PdSe2 (P2_1/c), -2% biaxial strain in the (001) plane
functional: LDA
remark: without LO-TO splitting
maximum zone-center phonon frequency (no LO-TO splitting): 251 1/cm
experiment: unstrained PdSe2 (orthorhombic puckered pentagonal layered, Pbca): highest zone-centre phonon 271.5 cm⁻¹ (300 K, Raman)

Al2PtZr6 (P-62m)
functional: PBEsol
remark: without LO-TO splitting
maximum zone-center phonon frequency (no LO-TO splitting): 311 1/cm

GaB3Sb2As2 (Cm)
functional: PET-OMAD-S (machine-learned potential)
remark: without LO-TO splitting
maximum zone-center phonon frequency (no LO-TO splitting): 627 1/cm

GeSeSnTe (P4mm)
functional: MACE-MPA-0 (machine-learned potential)
remark: without LO-TO splitting
maximum zone-center phonon frequency (no LO-TO splitting): 161 1/cm

Al3Hf2Pt (Cmmm)
functional: PBEsol
remark: without LO-TO splitting
maximum zone-center phonon frequency (no LO-TO splitting): 318 1/cm

InS3Sn (P-31m)
functional: r2SCAN+D3(BJ)
remark: without LO-TO splitting
maximum zone-center phonon frequency (no LO-TO splitting): 349 1/cm

CoPtRuW (Pmmm)
functional: PBEsol
remark: without LO-TO splitting
maximum zone-center phonon frequency (no LO-TO splitting): 220 1/cm

Ba4BiBrTe2 (I4/mmm)
functional: GAM
remark: without LO-TO splitting
maximum zone-center phonon frequency (no LO-TO splitting): 89 1/cm

CoMoCu (P4/nmm)
functional: PET-OMat-S (machine-learned potential)
remark: without LO-TO splitting
maximum zone-center phonon frequency (no LO-TO splitting): 225 1/cm

Ta3Ir5 (Amm2), at 6 GPa
functional: PBEsol
remark: without LO-TO splitting
maximum zone-center phonon frequency (no LO-TO splitting): 222 1/cm

Mg5Sr (P6/mmm)
functional: r2SCAN
remark: without LO-TO splitting
maximum zone-center phonon frequency (no LO-TO splitting): 284 1/cm

CdPbSSe (R3m)
functional: LDA
remark: without LO-TO splitting
maximum zone-center phonon frequency (no LO-TO splitting): 240 1/cm

Be3Hg2S6Zn (P3m1)
functional: PET-OMAD-S (machine-learned potential)
remark: without LO-TO splitting
maximum zone-center phonon frequency (no LO-TO splitting): 632 1/cm

wurtzite CdSe (P63mc), +0.5% biaxial strain in the (10-10) plane
functional: PBEsol
remark: without LO-TO splitting
maximum zone-center phonon frequency (no LO-TO splitting): 183 1/cm

MoPt5 (P-62m)
functional: PET-OMAD-S (machine-learned potential)
remark: without LO-TO splitting
maximum zone-center phonon frequency (no LO-TO splitting): 192 1/cm

BaS2 (Immm)
functional: PBEsol
remark: without LO-TO splitting
maximum zone-center phonon frequency (no LO-TO splitting): 470 1/cm
experiment: BaS2 (C2/c): highest zone-centre phonon 474 cm⁻¹ (nanostructure, Raman)

Ag2Al3LiO6 (C2/m), on the lattice of LiAg2Ga3O6
functional: r2SCAN
remark: without LO-TO splitting
maximum zone-center phonon frequency (no LO-TO splitting): 669 1/cm

MoN (P63/mmc), +1% uniaxial strain along [0001], other dimensions held
functional: MACE-MPA-0 (machine-learned potential)
remark: without LO-TO splitting
maximum zone-center phonon frequency (no LO-TO splitting): 606 1/cm

Cu8NiPt3 (P-3m1)
functional: EAM (force field)
remark: without LO-TO splitting
maximum zone-center phonon frequency (no LO-TO splitting): 272 1/cm

AlBLi2S4 (I-4)
functional: WC
remark: without LO-TO splitting
maximum zone-center phonon frequency (no LO-TO splitting): 648 1/cm

Nb3Te2 (I4/mmm)
functional: rVV10
remark: without LO-TO splitting
maximum zone-center phonon frequency (no LO-TO splitting): 252 1/cm

In3Ni2 (P-3m1), -1.6% uniaxial strain along [11-20]
functional: MACE-MPA-0 (machine-learned potential)
remark: without LO-TO splitting
maximum zone-center phonon frequency (no LO-TO splitting): 190 1/cm

AgF2Na (P2_1/m), +2% uniaxial strain along [100]
functional: PBEsol
remark: without LO-TO splitting
maximum zone-center phonon frequency (no LO-TO splitting): 300 1/cm

ordered Ge0.5Si2.5C (Amm2), on the lattice of SnSi5C2
functional: r2SCAN
remark: without LO-TO splitting
maximum zone-center phonon frequency (no LO-TO splitting): 734 1/cm

rhombohedral Sb (R-3m), -3% biaxial strain in the (10-10) plane
functional: PBEsol
remark: without LO-TO splitting
maximum zone-center phonon frequency (no LO-TO splitting): 132 1/cm
experiment: unstrained Sb (R-3m): highest zone-centre phonon 155.8 cm⁻¹ (single crystal, 7 K, femtosecond pump-probe reflectivity)

Al3CuNi2 (Cmmm)
functional: LDA
remark: without LO-TO splitting
maximum zone-center phonon frequency (no LO-TO splitting): 351 1/cm

CdZnSeTe (P3m1)
functional: r2SCAN
remark: without LO-TO splitting
maximum zone-center phonon frequency (no LO-TO splitting): 224 1/cm

F8In2Ta (C2/m)
functional: rVV10
remark: without LO-TO splitting
maximum zone-center phonon frequency (no LO-TO splitting): 674 1/cm

Pb2Rh (Fm-3m)
functional: HSE06
remark: without LO-TO splitting
maximum zone-center phonon frequency (no LO-TO splitting): 129 1/cm

Ag2CdHfSe2Te2 (Fmm2)
functional: HSE06
remark: without LO-TO splitting
maximum zone-center phonon frequency (no LO-TO splitting): 223 1/cm

LaLuNb2O8 (Cm), -2% biaxial strain in the (001) plane
functional: r2SCAN
remark: without LO-TO splitting
maximum zone-center phonon frequency (no LO-TO splitting): 861 1/cm

ordered Sn0.5Ge0.5N (P6_3/mmc)
functional: r2SCAN
remark: without LO-TO splitting
maximum zone-center phonon frequency (no LO-TO splitting): 749 1/cm